Computed values

At the MACE-MPA-0 (machine-learned potential) level, Nd₂TiAlO₆ (P4/mmm) (remark: not the ground state) shows a volume of 11.5 Å³/atom.
At the DFT (PBEsol) level, a 2D slab of InScSTe₂ (ε_biax = -1% in plane) (remark: doubtful) shows an ionization potential of 4.81 eV.
At the r²SCAN+rVV10 level, PbO-type FeTe shows a magnetic moment of 1.26 μB/atom.
According to DFT (PBE), ordered CdSn₀.₅Ge₀.₅O₃ (R3) has a lattice constant a of 5.388 Å, a lattice constant c of 15.19 Å, a density of 6.681 g/cm³, a mean distance to the nearest neighbour of 2.021 Å, a shortest distance from Sn to its first shell of neighbours of 2.075 Å and a longest distance from Sn to its first shell of neighbours of 2.129 Å.
At the DFT-LDA level, Sb₂S₃ (R3̄m) shows an elastic constant C44 of 44.48 GPa.
At the PET-OMat-S (machine-learned potential) level, La2MnSb4 (P-4m2) shows a volume of 29.2 Å³/atom.
According to DFT (PBE), ScCo₃B₂ (P6/mmm) has a formation energy of -0.55 eV/atom.
According to DFT (PBEsol), ScCu₂InO₄ (P3̄m1) (biaxially strained by -3% in the (0001) plane) has a theoretical band gap of 0.74 eV.
According to r2SCAN meta-GGA, K₂TaSbO₆ (P4/mmm) has a volume of 12.6 Å³/atom.
At the DFT (PBE) level, HfWO₅ (I4mm) shows a volume of 19.6 Å³/atom.
At the PBEsol+D3 level, CsCl-type KCl shows a formation energy of -2.08 eV/atom. Experimentally, KCl (sylvite, Fm-3m) has a formation enthalpy of -435.9 kJ/mol, or -2.259 eV/atom (298 K).
At the HSE06@PBE level, AgInCl₄ (C2/m) shows a theoretical band gap of 3.28 eV.
According to MACE-MPA-0 (machine-learned potential), Pt (P = 4.5 GPa) has a volume of 15.4 Å³/atom. Measurements on Pt (Fm-3m) at ambient pressure find a volume of 15.08 Å³/atom (diffraction).
At the SCAN level, ordered PtPdGe₀.₅Si₁.₅ (Pm) (P = 15 GPa) shows a density of states within about 0.2 eV of the Fermi level of 0.221 states/eV per atom.
According to BLYP, YSc₂N₃ (I4/mmm) has a shear modulus (Hill average) of 128.2 GPa, a Young's modulus (Hill average) of 306.5 GPa, an elastic constant C11 of 346.3 GPa, an elastic constant C12 of 62.34 GPa and an elastic constant C13 of 92.89 GPa.
At the HSE06@PBE level, a 2D slab of MoSeTe (uniaxial strain of -0.75% in the sheet plane, transverse to the shortest primitive vector) shows a theoretical band gap of 1.76 eV.